NbRuNiAl (I-4m2), at 8 GPa by DFT (PBEsol) => volume 13.3 Å³ per atom
LaIrBiO6 (P312) by MACE-MPA-0 (machine-learned potential) => volume 15.2 Å³ per atom
MgTe (Fm-3m) by TM => volume 25.6 Å³ per atom [experiment: MgTe (P63mc): volume 33.00 Å³/atom (diffraction)]
BaPdZn2 (R-3m) by HSE06 hybrid DFT => volume 24.8 Å³ per atom
Li5Ag (P-62m) by r2SCAN meta-GGA => volume 17.8 Å³ per atom
PdMg₅ (P-62m) by BEEF-vdW => volume 20.0 Å³ per atom
Sn₃PbS₈ (R-3) by OFR2 => volume 25.8 Å³ per atom
Sc₃Pb (P6₃/mmc) by PET-OMat-S (machine-learned potential) => volume 23.8 Å³ per atom
MoNi₂Al (P6₃/mmc) by SevenNet-0 (machine-learned potential) => volume 13.3 Å³ per atom
TiAg (Pmma) by PET-OMat-S (machine-learned potential) => volume 17.3 Å³ per atom [experiment: TiAg (P4/mmm): volume 17.17 Å³/atom (diffraction)]
InGaAsP (Cc) by SCAN+rVV10 => volume 23.8 Å³ per atom
CoPd₅ (P-62m) by HSEsol => volume 14.1 Å³ per atom